Calculations on YPO4 in I41/a, No. 88 with r2SCAN yield a volume per atom of 10.8 Å³ per atom. When YPO4 (I41/amd) is measured, the volume is 11.94 Å³/atom (diffraction).

Calculations on TaMnSi2 in Pnma with r2SCAN yield a largest atomic magnetic moment of 1.94 μB, a magnetization of 0.00 T, a spin polarization ratio at the Fermi energy (absolute value) of 0.00 % and a magnetic energy difference ΔE = E_other − E_FM (lowest-energy other order) of -28 meV per magnetic atom.

With r2SCAN, we obtain for LaAlGe3 in R-3m, No. 166 a mass per unit volume of 5.35 g/cc, a cohesive energy (E_coh) of 4.25 eV atom⁻¹ and a Fermi-level density of states of 0.288 per eV per atom.

With r2SCAN, we obtain for CuSc2O4 in P21/m, No. 11 a mass per unit volume of 4.36 g/cc, a signed distance to the hull of all other phases (positive above) of 141 meV per atom and a cohesive energy (E_coh) of 6.16 eV atom⁻¹.

Calculations on GdNbSiN4 in Pna21 with r2SCAN yield a formation energy from the elements of -1.34 eV atom⁻¹.

With r2SCAN, we obtain for W2NiCu in Pbcm, No. 57 a formation energy from the elements of 0.04 eV atom⁻¹.

Calculations on Mn2CrSbS6 in Cm with r2SCAN+rVV10 yield a formation energy from the elements of -0.79 eV atom⁻¹.

With r2SCAN+rVV10, we obtain for Cu2Pd3Te4 in P-3m1, No. 164 a volume per atom of 20.6 Å³ per atom.

With r2SCAN, we obtain for Ba2ZnZrS5 in Cmc21, No. 36 a calculated smallest valence-to-conduction band separation at the same k-point of 1.34 eV.

With r2SCAN, we obtain for ScSi2O6 in P-1, No. 2 a volume per atom of 11.4 Å³ per atom.

With PBEsol+DMFT at 600 K with a fixed double counting, we obtain for TiFeRh3ZnGa2 in Pmm2, No. 25 (double counting: fixed, kelvin: 600) a relative DMFT spectral weight of the magnetic ions at the poorer gap edge (taken as 0 for no gap or a gap set by a wide band) of 0.00 %.

Calculations on MgNb4Fe5Sb5 in I-4, No. 82 with r2SCAN yield a calculated energy band gap of 0.00 eV.

Calculations on ZnMn4O5 in I4/m, No. 87 with r2SCAN+U yield a G of 68 GPa and a Young's modulus of 179 GPa.

Calculations on LiPd6In2B in Fm-3m, No. 225 with r2SCAN yield a volume per atom of 15.3 Å³ per atom.

With r2SCAN, we obtain for MgRu2O5 in Cmcm, No. 63 a formation energy from the elements of -1.47 eV atom⁻¹.

With r2SCAN, we obtain for Pr5GdO8 in P3m1 (remark: 4f moments left out) a largest atomic magnetic moment of 6.89 μB, a magnetization of 0.00 T and a magnetic energy difference ΔE = E_other − E_FM (lowest-energy other order) of -17 meV per magnetic atom.

Calculations on LiFe2TcO6 in P1 with r2SCAN+U yield a calculated energy band gap of 0.11 eV.

Calculations on Mg3Au2Al5 in C2/m with r2SCAN yield a formation energy from the elements of -0.30 eV atom⁻¹.

Calculations on BiOsO4 in Cmcm with HSE06 yield a formation energy from the elements of -1.04 eV atom⁻¹.

Calculations on Co2ZnGe in Fm-3m (double counting: fixed, bands: r2scan, kelvin: 600) with r2SCAN+DMFT at 600 K with a fixed double counting, paramagnetic yield a gap in the paramagnetic DMFT spectral function of 0.0 eV, an effective mass enhancement from dynamical mean-field theory of 1.49, an electronic specific heat coefficient γ per formula unit from dynamical mean-field theory of 7.5 mJ/(mol K²), a maximum persistent local moment μ_loc (one Cartesian component, paramagnetic DMFT) of 0.20 μB and a maximum DMFT instantaneous local moment √⟨m_z²⟩ of 1.33 μB.

With r2SCAN, we obtain for GdY3RuI5 in Aem2, No. 39 a volume per atom of 35.1 Å³ per atom.

Calculations on MgCoSb6 in C2/c with r2SCAN+rVV10 yield a mass per unit volume of 6.68 g/cc, a signed distance to the hull of all other phases (positive above) of 88 meV per atom, a cohesive energy (E_coh) of 3.04 eV atom⁻¹ and a Fermi-level density of states of 0.40 per eV per atom.

With r2SCAN, we obtain for BeMnF6 in Imm2, No. 44 an average potential for lithium uptake down to 1.5 V of 3.16 V, a specific capacity for lithium down to 1.5 V of 602 mAh/g and a relative volume change upon reaction with lithium down to 1.5 V of 19 %.

Calculations on Y2Mg2O5 in P-3m1, No. 164 with r2SCAN yield a mass per unit volume of 4.48 g/cc, a signed distance to the hull of all other phases (positive above) of 95 meV per atom and a cohesive energy (E_coh) of 6.25 eV atom⁻¹.

With r2SCAN+rVV10, we obtain for the (110) surface of FrCsPtSb2 in Cmcm a surface energy σ of 0.26 J/m2.

Calculations on ScMo2(BO3)3 in P-3c1, No. 165 with r2SCAN+U yield a net spin moment of 0.00 μB per atom.

Calculations on Mn2Pd2ZnAl in P4/mmm, No. 123 with r2SCAN yield a G of 50 GPa and a Young's modulus of 133 GPa.

Calculations on Li2RhGeO6 in Pnn2 with r2SCAN yield a net spin moment of 0.00 μB per atom.

Calculations on GaSiSb in Pm, No. 6 with r2SCAN+rVV10 yield a volume per atom of 25.6 Å³ per atom.

Calculations on Rh2Pd3Bi4 in P21/m with r2SCAN+rVV10 yield a mass per unit volume of 12.24 g/cc, a signed distance to the hull of all other phases (positive above) of 59 meV per atom, a cohesive energy (E_coh) of 4.10 eV atom⁻¹ and a Fermi-level density of states of 0.56 per eV per atom.

Calculations on the Rb2HgP (0001) surface in R-3m, No. 166 with r2SCAN+rVV10 yield a surface energy σ of 0.20 J/m2.

Calculations on NdMn2Ge2 in I4/mmm, No. 139 with r2SCAN (remark: 4f moments left out) yield a largest atomic magnetic moment of 3.64 μB, a magnetization of 0.00 T, a spin polarization ratio at the Fermi energy (absolute value) of 0.00 % and a magnetic energy difference ΔE = E_other − E_FM (lowest-energy other order) of -76 meV per magnetic atom. In the lab, it shows an ordered moment of 2.7 μB (for Mn, 2 K, neutron diffraction) and a saturation moment per atom of 1.2 μB (ThCr2Si2 type, powder, 4.2 K, at 20 kOe, Faraday method).